Simulation summary

Compound	Space group	System	measured	Functional	Remark	Result
monoclinic Au3Ga3Se4Te2	Cm	same cell size and shape as In3Ga3Se4Te2	-	r2SCAN+D3(BJ)	-	computed electronic band gap 0.00 eV
hexagonal ZrTe2	P6_3/mmc	-	ZrTe2 (P-3m1): formation enthalpy = -294.1 kJ/mol, or -1.016 eV/atom (powder, 298.15 K, fluorine combustion calorimetry)	MACE-MPA-0 (machine-learned potential)	doubtful: it includes the strain energy of another functional's geometry	E_f -0.83 eV per atom
orthorhombic RuIr2Co	Pmmm	parallel spin configuration	-	MS0	doubtful	magnetic moment 0.37 μB/atom
tetragonal Sc2MnNi	P4/mmm	-	-	DFT (r2SCAN)	-	E_f -0.26 eV per atom
Ag3Zn2F7	I4/mmm	at 16 GPa	-	HSE06+BSE	-	lowest direct exciton binding energy 0.815 eV; refractive index at λ = 589 nm from the Bethe–Salpeter equation 1.718
Hf3Ti3CoSb2	P-62m	-	-	PET-OMat-S (machine-learned potential)	-	V/N 19.2 Å³/atom
orthorhombic Ge2TiSiO8	Pmmm	-	-	MACE-MPA-0+D3(BJ) (machine-learned potential)	-	E_f -2.44 eV per atom
hexagonal YbPtAs	P-62m	at a pressure of 6 GPa	-	DFT (r2SCAN)	-	V/N 17.8 Å³/atom